Calculated properties

Calculations on In2GaAlSbAs3 (Pmm2) (-2% [010] uniaxial strain) with PW91 yield a cell volume per atom of 27.7 A^3/atom. Calculations on NaCl-type KI (pressure: 1.5 GPa) with GW (G₀W₀@LDA) yield a theoretical energy gap of 6.17 eV. Experiment gives KI (rocksalt, Fm-3m) at ambient pressure a band gap of 6.0 eV. With PBEsol, we obtain for LiCaN (Pnma) (+1% biaxial strain in the (001) plane) (remark: without LO-TO splitting) a top zone-centre optical mode of 609 cm^-1. With PBE+D3(BJ), we obtain for GaNbTe4 (P2/m) a density ρ of 6.941 g/cm3, a mean NN distance of 2.783 Å, an a of 6.231 Å, a b-axis length of 3.602 Å, a unit-cell edge length c of 7.187 Å and a β angle of the conventional unit cell of 93.41 degrees. With MACE-MPA-0 (machine-learned potential), we obtain for rock-salt InSe (Fm-3m) a bulk modulus B_0 of 34 GPa. Experimentally, it has a bulk modulus of 51.2 GPa (rock-salt, high-pressure phase, extrapolated to zero pressure, powder XRD). With PBE, we obtain for Fe (Fm-3m) (-0.8% biaxial strain parallel to (001)) (remark: doubtful) a cell volume per atom of 10.3 A^3/atom. Experiment gives unstrained Fe (Im-3m) a volume of 11.70 Å³/atom (8 K, diffraction). Calculations on TiNi2Zn (Pmmm) with PET-OMat-S (machine-learned potential) yield a lowest q = 0 optical phonon frequency ν_opt (minus sign if imaginary) of 156.1 cm^-1. With rigid-ion Morse (force field), we obtain for ZrTiO4 (I-4m2) (+4.5% biaxial strain parallel to (001)) a cell volume per atom of 13.6 A^3/atom. Calculations on β-Sn3N4 (P63/m) with PBE yield a cell volume per atom of 17.2 A^3/atom. With mBJ, we obtain for K3Sb2Cl9 (P321) (+3% biaxial strain parallel to (0001)) a conduction-band effective mass of 1.08 m₀. With PET-MAD-S 1.6 (machine-learned potential), we obtain for Rb5PI2 (P4/mmm) (remark: doubtful: it relaxed to a cell whose proportions differ from the given one's by over 8%) an elastic constant C11 of 15.15 GPa, an elastic constant C12 of -2.68 GPa, an elastic constant C13 of 1.58 GPa, an elastic constant C33 of 3.85 GPa and an elastic constant C44 of 0.16 GPa. Calculations on AgCuIn (I4mm) with MACE-MPA-0 (machine-learned potential) yield an elastic constant C44 of 35.92 GPa and a Voigt-Reuss-Hill Poisson ratio ν_VRH of 0.408. With PBEsol, we obtain for HfZr2TiO8 (P-4m2) a theoretical E_g^dir of 2.291 eV. With PBE+rVV10L, we obtain for RhCo (R-3m) a near-Fermi-level density of states (DOS, window half-width ≈ 0.2 eV) of 1.495 states/eV per atom, an average Fermi velocity of 3.574 10⁵ m/s, a spin polarization near the Fermi level of -23.32 % and a highest spin magnetic moment among all atomic sites of 1.794 Bohr magnetons. With r2SCAN+rVV10, we obtain for GeSiS4 (P-4m2) a ΔH_f of -0.61 eV atom⁻¹. With PBE, we obtain for AlWRu (I4mm) (pressure: 16 GPa) a near-Fermi-level density of states (DOS, window half-width ≈ 0.2 eV) of 0.431 states/eV per atom and an average Fermi velocity of 5.034 10⁵ m/s. With HSE06@PBE, we obtain for InAlO3 (R-3c) (fixed LaAlO3 cell) a theoretical E_g^dir of 3.104 eV. With rev-vdW-DF2, we obtain for Ta2O5 (Cmmm) (+1% biaxial strain parallel to (001)) (remark: doubtful) a conduction-band effective mass of 0.41 m₀. With PBEsol, we obtain for ZnCr2O4 (I41/amd) (+1.5% biaxial strain parallel to (001)) a cell volume per atom of 10.2 A^3/atom. When unstrained ZnCr2O4 (Fd-3m) is measured, the volume is 10.32 Å³/atom (298 K, diffraction). Calculations on SnO2 (P3221) with LDA yield a cell volume per atom of 14.7 A^3/atom. Measurements on SnO2 (P42/mnm) find a volume of 11.91 Å³/atom (diffraction). Calculations on Ga8P3As2Sb3 (Pm) with SCAN (remark: doubtful: the gap is so narrow that the bands may be crossed or inverted) yield a theoretical energy gap of 0.11 eV. Calculations on Fe2MnNi (P2/m) (fixed Fe2PtNi cell) with PBE yield a near-Fermi-level density of states (DOS, window half-width ≈ 0.2 eV) of 1.149 states/eV per atom, an average Fermi velocity of 2.125 10⁵ m/s, a spin polarization near the Fermi level of -50.43 % and a highest spin magnetic moment among all atomic sites of 3.190 Bohr magnetons. With LDA, we obtain for YGa2AlN4 (Pm) a cell volume per atom of 12.3 A^3/atom. Calculations on Ruddlesden–Popper Sr3Ti2O7 (+2% biaxial strain parallel to (001)) with rigid-ion Morse (force field) yield a cell volume per atom of 13.4 A^3/atom. Measurements on unstrained Sr3Ti2O7 (I4/mmm) find a volume of 12.92 Å³/atom (diffraction).